DFT results

MS-PBEl run on ordered Si0.5Sn0.25Ge0.25 (space group Cc, #9) finished: volume = 24.1 A^3/atom
PET-MAD-S 1.6 (machine-learned potential) run on Ru2Ge3 (space group P-4c2), at 6 GPa finished: volume = 14.8 A^3/atom; vs observed: Ru2Ge3 (P-4c2) at ambient pressure: volume 14.76 Å³/atom (diffraction)
WC run on OsGe (space group P213) finished: volume = 14.6 A^3/atom
PET-OMAD-S (machine-learned potential) run on Sc2O2Se (space group P-3m1) finished: volume = 14.0 A^3/atom